hybrid DFT (HSE06) predicts that AlGaTe$_{3}$ (aluminum gallium telluride) (No. 9) (-1% (100) biaxial strain) has an atomic volume of 31.9 A^3/atom.

DFT (r2SCAN) predicts that YAgO$_{2}$ (yttrium silver oxide) (No. 194) (at 16 GPa) has a unit-cell edge length a of 3.341 Å, a c-axis lattice parameter of 12.19 Å, a ρ of 6.446 g/cc, a mean nearest-neighbor separation of 2.045 Å, a minimum distance from Y to its nearest neighbors of 2.198 Å and a d$_{max}$ from Y to its first coordination shell of 2.198 Å.

DFT (r2SCAN) gives Ca$_{2}$CuSi (calcium copper silicide) (No. 38) (with the lattice vectors of Ca$_{2}$IrSi) a mean nearest-neighbor separation of 2.652 Å and an average distance from the Cu site to its 2 nearest neighbors of 2.292 Å.

r²SCAN+D3(BJ) predicts that AgAuGa$_{2}$Se$_{4}$ (silver gold gallium selenide) (No. 82) has an atomic volume of 24.3 A^3/atom.

PET-OMat-S (machine-learned potential) predicts that WAs2 (C2/m) (+2.4% biaxial strain in the (010) plane) has a lowest optical phonon frequency at Γ (imaginary shown as negative) of 116.9 cm^-1.

rVV10 gives RbTaSCl$_{4}$ (No. 5) a lowest optical phonon frequency at Γ (imaginary shown as negative) of 54.76 cm^-1.

HSE06+D3(BJ) predicts that HfZrSe$_{3}$Te (No. 156) has an atomic volume of 24.8 A^3/atom.

DFT (r2SCAN) gives ZrVC (zirconium vanadium carbide) (No. 65) an atomic volume of 13.9 A^3/atom.

rev-vdW-DF2 gives B$_{3}$N$_{2}$P (No. 155) a lowest optical phonon frequency at Γ (imaginary shown as negative) of 26.25 cm^-1.

WC predicts that KSr2AsO (P4/mmm) has a lowest optical phonon frequency at Γ (imaginary shown as negative) of 31.25 cm^-1.

WC predicts that Ba2CaF6 (Immm) has an E$_{form}$ of -4.01 eV per atom.

SevenNet-0 (machine-learned potential) predicts that intermetallic Nb$_{2}$Pb (No. 139) has an arithmetic mean of the Voigt and Reuss shear moduli of 36.11 GPa, a Young's modulus (Voigt–Reuss–Hill average) of 98.98 GPa, a single-crystal elastic constant C11 of 164.8 GPa, a single-crystal elastic constant C12 of 125.7 GPa, a single-crystal elastic constant C13 of 106.3 GPa and a single-crystal elastic constant C33 of 149.3 GPa.

PET-OMat-S (machine-learned potential) gives TiBiTe2 (P-6m2) a lowest optical phonon frequency at Γ (imaginary shown as negative) of 39.97 cm^-1.

DFT (r2SCAN) predicts that CaBeF$_{4}$ (calcium beryllium fluoride) (No. 88) ([110]–[001] shear strain: +3.6%) has an E(ε) − E(0) of 2.119 meV per atom and a shear stress of 1.743 GPa.

r²SCAN-L gives LaZnSi (lanthanum zinc silicide) (No. 187) (+1% (0001) biaxial strain) an atomic volume of 22.7 A^3/atom.

HSE03 gives intermetallic La$_{2}$Ir$_{2}$Ni (No. 12) a density of states within about 0.4 eV of the Fermi energy of 0.460 states/eV per atom.

hybrid DFT (HSE06) gives CaZn$_{2}$Al$_{2}$Se$_{6}$ (calcium zinc aluminum selenide) (No. 1) a calculated band gap E$_{g}$ of 2.84 eV.

hybrid DFT (HSE06) predicts that SrSnN (P4/nmm) has an E$_{form}$ of -0.41 eV per atom.

DFT-LDA gives CsRb$_{3}$Te$_{2}$ (cesium rubidium telluride) (No. 115) a hole conductivity effective mass (directional harmonic mean) of 1.944 mₑ.

DFT (r2SCAN) gives Cd3Zn2Te5 (Imm2) a CBM effective mass of 0.10 mₑ.

Measurements on unstrained NiSn (P63/mmc) find a volume of 18.18 Å³/atom (diffraction). DFT (PBEsol) gives NiSn (P63/mmc) (-1.5% uniaxial strain along [0001]) an atomic volume of 16.7 A^3/atom.

LDA+U gives SrCoO6Br (P312) an elastic-constant Debye temperature T$_{D}$ of 504.7 K.

DFT (PBEsol) gives intermetallic Ba$_{2}$PtCu (No. 38) a unit-cell edge length a of 4.521 Å, a lattice constant b of 4.448 Å, a c-axis lattice parameter of 11.55 Å, a ρ of 7.623 g/cc and a mean nearest-neighbor separation of 2.893 Å.

DFT-LDA predicts that MgGePN (I212121) has a hole conductivity effective mass (directional harmonic mean) of 0.408 mₑ, an arithmetic mean of the Voigt and Reuss shear moduli of 45.51 GPa, a Young's modulus (Voigt–Reuss–Hill average) of 117.7 GPa, a maximum phonon frequency at Γ (simulation cell) of 617.1 cm^-1, a formation energy referenced to the I$\bar{4}$2d phases of MgGeP$_{2}$ and MgGeN$_{2}$ of 190.1 meV per atom and a Poisson's ratio from the Hill-averaged bulk and shear moduli of 0.293.